First-principles data

Task: estimate the DFT-HSE06 result for Zn3SiGe2P6 (C2, No. 5).
Answer: average distance from Ge to its 4 nearest neighbors 2.355 angstrom and average distance from Si to its 4 nearest neighbors 2.277 angstrom

Q: What does DFT-r2SCAN give for substitutional As on the Te site (As_Te) (site 2 of 2) in ordered Ba0.5Sr0.5Te (R3m, No. 160) (1 in 14) (remark: doubtful: two programs disagree under PBEsol)?
A: The largest on-site spin moment is 0.608 Bohr magnetons.

Q: What does MACE-MPA-0 (machine-learned potential) give for a neutral Sb-on-Bi antisite defect (Sb_Bi) in BaZnBiSb (C2/m, No. 12) (32-atom cell, from the pure elements)?
A: The formation enthalpy is -0.03 eV.

Task: estimate the rVV10 result for U2S3OCl4 (R3m, No. 160) (remark: doubtful: the cell and its end members may not have kept one structure).
Answer: ΔE_mix vs. R-3m UO2Cl2 and R-3m US2Cl2 9.595 meV/atom

Q: What does N12 give for a (110) slab of MnRuCoSn (F-43m, No. 216) (6.4 Å film)?
A: The workfunction is 4.14 eV.

Task: estimate the optPBE-vdW result for a neutral Ni vacancy (V_Ni) in Ti2NiAl (I4/mmm, No. 139) (32-atom cell).
Answer: near-Fermi-level density of states (DOS, window half-width ≈ 0.4 eV) 1.101 states/eV per atom

Q: What does DFT-PBEsol give for Rb2AsOF5 (I4mm, No. 107)?
A: The elastic constant C33 is 26.64 GPa, the elastic constant C44 is 7.97 GPa, the VRH Poisson's ratio is 0.310, the isotropic aggregate VP is 2.740 km s⁻¹, the polycrystalline transverse sound velocity is 1.439 km s⁻¹ and the Debye temperature ΘD from the average sound velocity is 184.4 K.

Task: estimate the Stillinger-Weber (force field) result for ordered CdSe0.125S0.375Te0.5 (Pm, No. 6).
Answer: K0 48 GPa

In the lab, Co2TlSe2 (I4/mmm) shows a = 3.831, c = 13.44 Å (diffraction).
Task: estimate the DFT-PBEsol result for Co2TlSe2 (I4/mmm, No. 139).
Answer: lattice parameter a 3.774 angstrom, c lattice constant 13.21 angstrom, ρ 8.475 g/cm^3, average distance from each atom to its closest neighbor 2.507 angstrom and minimum atomic pair distance r_min 2.302 angstrom

Q: What does DFT-HSE06 give for substitutional Ag on the Pt site (Ag_Pt) (next to 3 Ca, 3 In, 1 La and 4 Pt) in CaLaPt4In2 (P-6m2, No. 187) (1 in 16)?
A: The near-Fermi-level density of states (DOS, window half-width ≈ 0.4 eV) is 0.375 states/eV per atom.

Q: What does r2SCAN+rVV10 give for a nanosheet of HMnCl3 (P-1, No. 2) (1 layer) (remark: not the ground state)?
A: The conduction band minimum below the vacuum level is 3.57 eV.

Q: What does rVV10 give for a nanosheet of 1T''-VTe2 (1 layer)?
A: The heat of formation is -0.12 eV atom⁻¹.

Q: What does DFT-r2SCAN give for a (110) slab of Sc8FeCu2 (C2/m, No. 12) (4.5 Å film)?
A: The average distance from each atom to its closest neighbor is 2.479 angstrom, the distance between the top and bottom atomic planes of the slab is 3.763 angstrom and the minimum atomic pair distance r_min is 2.370 angstrom.

Task: estimate the PBEsol+DMFT result for a neutral O vacancy (V_O) (next to 2 Fe) in Ba3Fe2PbO9 (P-3m1, No. 164) (30-atom cell).
Answer: maximum dynamically screened moment of a d shell in the paramagnetic state 4.339 Bohr magnetons and largest instantaneous d-shell magnetic moment 4.415 Bohr magnetons

Q: What does DFT-r2SCAN give for N substituting for O in CaLa2O4 (Fd-3m) (1 in 32)?
A: The ΔE_sub is 5.79 eV.

Task: estimate the DFT-r2SCAN result for FeCoPt6Cu8 (P-1, No. 2).
Answer: heat of formation -0.12 eV atom⁻¹

Q: What does DFT-r2SCAN give for a neutral Mg vacancy (site 1 of 3) in Mg6CuGaO8 (P4/mmm) (32-atom cell)?
A: The mean outward NN displacement Δr around the defect is 0.117 angstrom and the largest displacement of a host atom is 0.153 angstrom.

Task: estimate the DFT-HSE06 result for TaNi2Ga (Fm-3m) (remark: doubtful: it includes the strain energy of another functional's geometry).
Answer: heat of formation -0.41 eV atom⁻¹

Task: estimate the HSE12s result for ordered HgSn0.5Ge0.5As2 (I-4, No. 82).
Answer: theoretical bandgap 0.00 eV

Q: What does OFR2 give for FeRuAg2O8 (I-4) (remark: doubtful: the cell and its end members may not have kept one structure)?
A: The ΔE_mix vs. I41/a RuAgO4 and I41/a FeAgO4 is -20.83 meV/atom.

Task: estimate the DFT-r2SCAN result for a neutral Sc-on-Y antisite in YSc4 (C2/m) (30-atom cell).
Answer: mean outward NN displacement Δr around the defect -0.041 angstrom and largest displacement of a host atom 0.049 angstrom

Task: estimate the DFT-PBEsol result for the (001) surface of B20 PtAl (P213) (4.9 Å film).
Answer: workfunction 4.78 eV

Task: estimate the DFT-PBEsol result for Li4HF3 (Pm-3m).
Answer: lattice parameter a 4.004 angstrom

Task: estimate the PBEsol+D3 result for a (110) slab of SrAuP (P213, No. 198) (9.3 Å film).
Answer: conduction band minimum below the vacuum level 1.47 eV

Q: What does DFT-r2SCAN give for a neutral Ga-on-As antisite in Ga2PAs (P-4m2) (32-atom cell) (remark: doubtful: the moment doesn't fit the electron count, so bands are partly filled on this k-mesh)?
A: The cell spin magnetic moment is 0.592 Bohr magnetons and the largest on-site spin moment is 0.096 Bohr magnetons.

Q: What does DFT-PBEsol give for a film with its surfaces parallel to the (11-20) planes of PdAuSnSb (about 8 Å thick, with Pb for the outermost Sn)?
A: The workfunction is 4.43 eV.

Task: estimate the DFT-r2SCAN result for neutral Ne in an interstitial position (Ne_i) in Hf3N (P6322, No. 182) (24-atom cell) (remark: doubtful: the average over energy may be far from the value at the Fermi level itself, and can even change the other way).
Answer: near-Fermi-level density of states (DOS, window half-width ≈ 0.4 eV) 0.423 states/eV per atom

Q: What does DFT-r2SCAN give for a (110) slab of MnPd4Al5 (P4/mmm, No. 123) (8.5 Å film)?
A: The theoretical bandgap is 0.00 eV.

Task: estimate the SevenNet-l3i5 (machine-learned potential) result for HfTiZr4N2 (C2/m).
Answer: ΔE_mix vs. Immm HfZr2N and Immm TiZr2N 9.676 meV/atom

Q: What does DFT-HSE06 give for the (010) surface of CaZn2AlSi (Imm2) (12.3 Å film) (remark: doubtful: it includes the strain energy of another functional's geometry)?
A: The surface energy γ is 0.96 J/m2.

Experiment gives BaSiF6 (R-3m) a formation enthalpy of -2894 kJ/mol (298 K).
Task: estimate the DFT (LDA) result for BaSiF6 (Fm-3m, No. 225) (remark: doubtful: it includes the strain energy of another functional's geometry).
Answer: heat of formation -3.67 eV atom⁻¹

Task: estimate the OFR2 result for a neutral Ta vacancy (V_Ta) in TaWMo3N5 (P3m1, No. 156) (40-atom cell, from the pure elements) (remark: doubtful: it includes the strain energy of another functional's geometry).
Answer: formation enthalpy 1.59 eV